{"formula": "TlCoCl3", "sg": "Pm-3m", "case": "element: Co", "xc": "r²SCAN+U+V", "average U value from linear response theory with r²SCAN [eV]": 6.02, "mean linear-response V (metal–ligand, r2SCAN) [eV]": 0.25}
{"formula": "Li3SCl", "sg": "Pmc2_1", "xc": "HSE06 hybrid DFT", "theoretical minimum vertical gap between the valence and conduction bands [eV]": 4.81}
{"formula": "Hf2OsB2", "sg": "P4/mbm", "case": "nonmagnetic calculation", "xc": "DFT (PBE)", "ρ [g/cc]": 14.62, "cohesive energy [eV/atom]": 7.55, "Fermi-level density of states [per eV per atom]": 0.31}
{"formula": "H2Si2CO3", "sg": "C2", "xc": "DFT (PBE)", "average volume per atom [Å^3/atom]": 11.9}
{"formula": "Ni2MnGa", "sg": "I4/mmm", "xc": "DFT (PBE)", "net magnetic moment μ [μ_B/atom]": 1.03, "experiment": "Ni2MnGa (Fm-3m): saturation moment per atom 1.05 μB"}
{"formula": "Li2MnN2", "sg": "I-4", "xc": "r²SCAN+rVV10", "net magnetic moment μ [μ_B/atom]": 0.00}
{"formula": "KSH", "sg": "P21/m", "xc": "r2SCAN meta-GGA", "electronic dielectric permittivity εel (r2SCAN meta-GGA)": 2.75}
{"formula": "calcium manganite", "sg": "R-3c", "xc": "HSE06 hybrid DFT", "theoretical minimum vertical gap between the valence and conduction bands [eV]": 2.57, "experiment": "CaMnO3 (Pnma): band gap 1.55 eV (onset of optical conductivity)"}
{"formula": "Rb4Cu5O10", "sg": "C2/m", "xc": "r2SCAN meta-GGA", "ρ [g/cc]": 4.30, "energy relative to competing phases [meV atom⁻¹]": 30, "cohesive energy [eV/atom]": 3.69, "Fermi-level density of states [per eV per atom]": 0.44}
{"formula": "Fe3Co4Al", "sg": "P4/mmm", "xc": "r2SCAN meta-GGA", "formation energy from the elements [eV/atom]": -0.31}
{"formula": "LaRuIrO6", "sg": "P312", "xc": "r2SCAN meta-GGA", "net magnetic moment μ [μ_B/atom]": 0.00}
{"formula": "Mn4Pt3CuSb4", "sg": "P-43m", "xc": "r2SCAN meta-GGA", "average volume per atom [Å^3/atom]": 19.7}
{"formula": "K2NiO3", "sg": "Immm", "xc": "r²SCAN+rVV10", "average volume per atom [Å^3/atom]": 15.9}
{"formula": "Cs5MnS4", "sg": "I-4", "xc": "DFT (PBE)", "net magnetic moment μ [μ_B/atom]": 0.40}
{"formula": "Ag4Zr2Si3O12", "sg": "R-3c", "xc": "r2SCAN meta-GGA", "ρ [g/cc]": 5.31, "cohesive energy [eV/atom]": 5.73}
{"formula": "manganese telluride", "sg": "P-3m1", "xc": "r2SCAN meta-GGA", "largest local moment [μB]": 4.29, "spontaneous magnetization [T]": 0.00, "energy gain of the FM state over the most stable alternative spin configuration [meV per magnetic atom]": -228, "experiment": "MnTe (NiAs type, P63/mmc): ordered moment 5 μB (for Mn)"}